DFT results

Within GGA-PBEsol, monoclinic ordered In0.5Ga0.5AlO3 in Cm, no. 8 (+4.5% biaxial strain in the (010) plane) is found to have a hole effective mass (harmonic mean over directions) of 4.133 mₑ, a strain energy of 42.03 meV/atom and a mean in-plane stress σ_∥ (positive = tensile) of 13.37 GPa. monoclinic ordered Ba0.5Sr0.5TiO3 in Pm, no. 6 (at 1.5 GPa) was studied in GGA-PBEsol (remark: doubtful), where its hole effective mass (harmonic mean over directions) equals 1.163 mₑ. trigonal LaScO3 in P3m1, no. 156 (at 3 GPa) was studied in GGA-PBEsol (remark: doubtful), where its hole effective mass (harmonic mean over directions) equals 2.086 mₑ. Within GGA-PBEsol, trigonal ScBN2 in P3m1, no. 156 is found to have a hole effective mass (harmonic mean over directions) of 0.765 mₑ. Within LAK, cubic K2AuScCl6 in Fm-3m, no. 225 is found to have a hole effective mass (harmonic mean over directions) of 0.899 mₑ. Sc5In2GaN8 in Cm was studied in GGA-PBEsol, where its hole effective mass (harmonic mean over directions) equals 0.759 mₑ. Within rev-vdW-DF2, MnPS3 in C2/m (+0.75% uniaxial strain along [010]) (remark: doubtful) is found to have a hole effective mass (harmonic mean over directions) of 1.065 mₑ. SrSc2B2O7 in R32 (on the lattice of BaSc2B2O7) was studied in DFT-LDA (remark: doubtful), where its hole effective mass (harmonic mean over directions) equals 4.746 mₑ. Within GGA-PBE, tetragonal ZrSi4GeN8 in I-4, no. 82 (-0.8% biaxial strain in the (001) plane) (remark: doubtful) is found to have a hole effective mass (harmonic mean over directions) of 2.161 mₑ. rhombohedral ordered Sc0.5In0.5N in R-3m, no. 166 was studied in DFT-LDA, where its hole effective mass (harmonic mean over directions) equals 0.406 mₑ. monoclinic ordered Si0.5Ge0.5O2 in P2_1/c, no. 14 (+2.25% biaxial strain in the (001) plane) was studied in mBJ, where its hole effective mass (harmonic mean over directions) equals 1.605 mₑ. Within PW91, trigonal AgCuBr2 in P3m1, no. 156 (+1.5% biaxial strain in the (0001) plane) is found to have a hole effective mass (harmonic mean over directions) of 0.543 mₑ. Within GGA-PBEsol, monoclinic RbAlPBr in Cc, no. 9 (remark: doubtful) is found to have a hole effective mass (harmonic mean over directions) of 2.078 mₑ. Within vdW-DF2, orthorhombic ordered Ba0.5Sr0.5ZrO3 in Amm2, no. 38 (remark: doubtful) is found to have a hole effective mass (harmonic mean over directions) of 1.317 mₑ. Within GGA-PBE, zinc blende CdTe in F-43m, no. 216 is found to have a hole effective mass (harmonic mean over directions) of 0.139 mₑ. Measurements on it find a hole mass of 0.72 mₑ (of the heavy hole). Within TPSS, orthorhombic MgGeN2 in Pna21 (-1.5% biaxial strain in the (001) plane) is found to have a hole effective mass (harmonic mean over directions) of 0.603 mₑ.